When a (10-10)-oriented hexagonal CaSb surface (space group P6$_{3}$/mmc, hexagonal) (16.4 Å thin film) is calculated with DFT-r2SCAN, the mean distance to the nearest neighbour is 3.057 Å, the distance between the film's outermost nuclei is 14.37 Å and the shortest distance between two atoms is 2.872 Å.
When a (001)-oriented tetragonal MnSi$_{2}$ surface (space group I4/mmm, tetragonal) (7.3 Å thin film) is calculated with DFT-r2SCAN, the net magnetic moment is 0.8 μB per atom.
When tetragonal Sc$_{2}$ZrCo$_{3}$ (space group P4/mmm, tetragonal) is calculated with DFT-PBEsol (remark: without LO-TO splitting), the highest zone-center phonon frequency is 299 cm⁻¹.
We ran BLYP on the (100) surface of Ir2PdSi2 (space group P4/mbm) (14.0 Å film) and found that its work function is 4.4 eV.
When a neutral Al-on-Ti antisite in TiCo5Al4 (space group P4/mmm) (40-atom cell) is calculated with DFT-PBEsol, the density of states within about 0.4 eV of the Fermi level is 0.559 states/eV per atom, the spin polarisation near the Fermi level is 3.76 % and the largest spin moment on one atom is 0.183 μB.
When a (100)-oriented tetragonal Y$_{4}$Ru$_{3}$Ni surface (space group I4/mmm, tetragonal) (9.5 Å thin film) is calculated with HISS, the density of states within about 0.2 eV of the Fermi level is 0.514 states/eV per atom.
When a (11-20)-oriented trigonal VHfNbC$_{3}$ surface (space group P3m1, trigonal) (7.8 Å thin film) is calculated with r2SCAN+rVV10+SOC (remark: doubtful: it includes the strain energy of another functional's geometry), the surface energy is 3.6 J/m².
We ran DFT-HSE06 on a (110)-oriented tetragonal Sc$_{5}$ZrAu$_{4}$ surface (space group P4/mmm, tetragonal) (7.0 Å thin film) and found that its work function is 3.5 eV.
When a (101)-oriented tetragonal Au$_{5}$Zn$_{4}$Ge surface (space group P4/mmm, tetragonal) (9.4 Å thin film) is calculated with DFT-PBEsol, the density of states within about 0.2 eV of the Fermi level is 0.361 states/eV per atom.
We ran DFT-PBEsol on rhombohedral Pb$_{4}$SnSeTe$_{4}$ (space group R-3m, rhombohedral) and found that its hole mass (harmonic mean over directions) is 0.100 m_e, its shear modulus (Hill average) is 28.48 GPa, its Young's modulus (Hill average) is 71.05 GPa, its elastic constant C11 is 83.46 GPa and its elastic constant C12 is 21.07 GPa.
We ran TM on a (101)-oriented tetragonal Hg$_{2}$SiTe$_{4}$ surface (space group I-42m, tetragonal) (16.7 Å thin film) and found that its computed smallest direct gap is 1.253 eV.
When a (001)-oriented cubic RuSeTe surface (space group P2$_{1}$3, cubic) (12.3 Å thin film) is calculated with MS0 (remark: doubtful: it includes the strain energy of another functional's geometry), the surface energy is 1.0 J/m².
We ran DFT-r2SCAN on the (001) surface of MoRu6Al5 (space group Immm) (19.0 Å film) and found that its mean distance to the nearest neighbour is 2.573 Å, its distance between the film's outermost nuclei is 16.98 Å and its shortest distance between two atoms is 2.519 Å.
When rhombohedral GaAl$_{2}$B$_{2}$As$_{5}$ (space group R3m, rhombohedral) is calculated with DD-PBE0, the computed widest gap near the Fermi level is 0.814 eV and the computed gap between filled and empty levels is 0.814 eV.
When hexagonal Gd$_{3}$Ag$_{3}$Si$_{2}$Ge (space group P-62m, hexagonal) is calculated with DFT-r2SCAN, the volume is 21 Å³ per atom.
We ran BLYP on a (110)-oriented CaCl2-type PtO$_{2}$ surface (12.7 Å thin film) and found that its work function is 6.4 eV.
When the (101) surface of Ti4IrRh (space group P4/mmm) (5.8 Å film) is calculated with DFT-PBEsol, the density of states within about 0.2 eV of the Fermi level is 1.063 states/eV per atom.
When monoclinic ordered Ta$_{2.5}$Nb$_{0.5}$Te$_{4}$ (space group Pm, monoclinic) is calculated with OFR2, the computed band gap is 0.0 eV.
When a (100)-oriented tetragonal SrBe$_{2}$N$_{2}$ surface (space group I4/mcm, tetragonal) (11.2 Å thin film) is calculated with DFT-r2SCAN, the surface energy is 2.2 J/m².
We ran MACE-MPA-0 (machine-learned potential) on Sr2Pd5AuGa2 (space group P4mm) and found that its elastic Debye temperature is 216.8 K.
We ran DFT-HSE06 on a (001)-oriented monoclinic Sr$_{2}$VN$_{3}$ surface (space group C2/c, monoclinic) (12.2 Å thin film) and found that its ionization potential is 4.4 eV.
As measured, undoped NiMoO4 (P2/c) has a band gap of 1.7 eV (polycrystal, 295 K, optical reflectance edge). We ran DFT-r2SCAN on Pb substituting for Ni in wolframite-type NiMoO4 (space group P2/c) (1 in 4) (remark: not the ground state) and found that its computed widest gap near the Fermi level is 1.089 eV and its computed gap between filled and empty levels is 1.089 eV.
When a scandium-for-yttrium substitution (next to 3 As and 3 Te) in trigonal Y$_{3}$AsTe$_{2}$ (space group P-3m1, trigonal) (1 of 12 replaced) is calculated with DFT-r2SCAN, the lattice constant a is 4.232 Å, the lattice constant c is 10.62 Å, the mean distance from the doped site to its 6 nearest neighbours is 2.943 Å and the change in volume per atom is -1.103 %.
We ran BEEF-vdW on FeNiSe4 (space group P21/c) and found that its computed band gap is 0.0 eV.
We ran DFT-HSE06 on a neutral platinum vacancy defect (site 2 of 4) in tetragonal Hf$_{2}$Pt$_{9}$Bi (space group P4/mmm, tetragonal) (calculated in a cell of 24 atoms) and found that its density of states within about 0.4 eV of the Fermi level is 0.299 states/eV per atom.
We ran DFT-r2SCAN on a (010)-oriented orthorhombic TaCo$_{6}$Al$_{5}$ surface (space group Cmmm, orthorhombic) (12.2 Å thin film) and found that its computed band gap is 0.0 eV.
We ran BLYP on a neutral thallium vacancy defect in rhombohedral OsTlCl$_{6}$ (space group R-3m, rhombohedral) (32-site supercell, all Δμ = 0 relative to the elemental phases) (remark: doubtful: it includes the strain energy of another functional's geometry) and found that its formation energy is 2.8 eV.
We ran DFT-PBEsol on a film, in (11-20) orientation, of YbZnSn (t ≈ 9 Å, outermost Sn atoms replaced with Si) and found that its work function is 3.5 eV.
We ran HSE12s on a film, in (001) orientation, of Ca$_{2}$ScO$_{3}$ (≈10-Å-thick layer, film plane {110} in the underlying cubic frame, outermost Ca exchanged for Sr) and found that its computed band gap is 0.0 eV.
We ran DFT-HSE06 on CeSiO4 (space group I41/amd) and found that its computed band gap is 3.3 eV.
We ran DFT-HSE06 on a chlorine-for-bromine substitution in monoclinic H$_{6}$AlO$_{4}$Br (space group C2/c, monoclinic) (1 of 4 replaced) and found that its computed widest gap near the Fermi level is 6.235 eV and its computed gap between filled and empty levels is 6.235 eV.
We ran DFT-PBEsol on a (11-20)-oriented rhombohedral NiAgCu$_{2}$ surface (space group R3m, rhombohedral) (5.3 Å thin film) (remark: doubtful) and found that its spin polarisation near the Fermi level is -43.80 %.